Simulation summary

According to DFT-PBEsol, FeSi-type RuSi has a volume of 12.9 Å³ per atom.
At the PBE+D3(BJ) level, W3VS8 (Imm2) (-0.5% strain applied along the [100] axis) shows a volume of 17.0 Å³ per atom.
At the DFT-PBEsol level, stannite Cu2CdGeSe4 (I-42m) (ε_biax = -0.75% in the (110) plane) shows a volume of 22.5 Å³ per atom.
When VTe2 (C2/m) is measured, the volume is 24.47 Å³/atom (diffraction). At the DFT-PBE level, 1T-VTe2 (remark: doubtful) shows a volume of 27.3 Å³ per atom.
In experiments on BaSnO3 (Pm-3m), the volume is 13.87 Å³/atom (diffraction). According to rigid-ion Morse (force field), BaSnO3 (Imma) (remark: doubtful) has a volume of 14.0 Å³ per atom.
Experiment gives NaI (Fm-3m) a volume of 33.90 Å³/atom (diffraction). At the DFT-PBEsol level, NaI (Fm-3m) shows a volume of 32.7 Å³ per atom.
According to DFT-r2SCAN, SrGa2 (P6/mmm) (-0.8% strain applied along the [1-100] axis) has a volume of 25.7 Å³ per atom.
At the rigid-ion Morse (force field) level, TiSiO4 (P321) shows a volume of 18.8 Å³ per atom.
In experiments on unstrained Al2SiO5 (P-1), the volume is 9.14 Å³/atom (diffraction). At the DFT-r2SCAN level, kyanite (Al2SiO5) (P-1) (-1.5% uniaxial strain along [001]) shows a volume of 9.1 Å³ per atom.
At the DFT-r2SCAN level, InGaTeSe (P2/m) shows a volume of 25.8 Å³ per atom.
According to CHGNet 0.3.0 (machine-learned potential), TiGeSi (F222) (+3% strain applied along the [100] axis) has a volume of 15.3 Å³ per atom.
According to DFT-PBE, Ba6SrV10 (R-3m) has a volume of 30.4 Å³ per atom.
At the DFT-PBE level, ordered Zr0.25Ti0.75O2 (P-4m2) shows a volume of 12.4 Å³ per atom.
Experimentally, unstrained VB (Cmcm) has a volume of 9.16 Å³/atom (295 K, diffraction). At the PET-OMat-S (machine-learned potential) level, VB (Fm-3m) (-1.5% strain applied along the [110] axis) shows a volume of 9.8 Å³ per atom.
At the PET-OMat-S (machine-learned potential) level, MnNiC2O6 (R-3) shows a volume of 10.0 Å³ per atom.
According to rigid-ion Morse (force field), ordered Sn0.25Si0.75O2 (P3) has a volume of 18.5 Å³ per atom.